[GGA-PBE] LuScAsP (space group I-4m2, tetragonal): theoretical band gap = 0.00 eV
[optB88-vdW] ordered Sn0.6Si0.35Ge0.05 (space group Pm, monoclinic): theoretical band gap = 0.00 eV
[HSE06@PBE] SiSe2 (space group Ibam, orthorhombic): theoretical band gap = 2.36 eV [measured: SiSe2 (phase not stated): band gap = 2.4 eV]
[HSE06+D3(BJ)] As2S3 (space group C2/m, monoclinic): theoretical band gap = 1.37 eV [measured: As2S3 (monoclinic, P21/c): band gap = 2.5 eV]
[HSE06] ordered AlTe0.5Se0.5, ultrathin sheet: theoretical band gap = 2.50 eV
[GGA-PBEsol] ordered ZrGe0.5Si0.5O4 (space group I-4, tetragonal): theoretical band gap = 3.98 eV
[HSE06] wurtzite InN (space group P63mc), (10-10) surface, 12.3 Å film: theoretical band gap = 0.91 eV [measured: bulk InN (P63mc): band gap = 0.7 eV (300 K, direct)]
[r²SCAN] TiV2TaO8 (space group Pm): theoretical band gap = 0.00 eV
[GGA-PBEsol] K (space group Im-3m), (111) surface, 9.0 Å film: theoretical band gap = 0.00 eV [measured: bulk K (Im-3m): band gap = 0 eV (a metal, no gap)]
[HSE06+D3(BJ)] BiSbBr6 (space group C2): theoretical band gap = 2.98 eV
[GGA-PBE] monoclinic AlNbO4: theoretical band gap = 3.53 eV
[GGA-PBEsol] ordered GaP0.5As0.25Sb0.25 (space group R3m, rhombohedral): theoretical band gap = 0.00 eV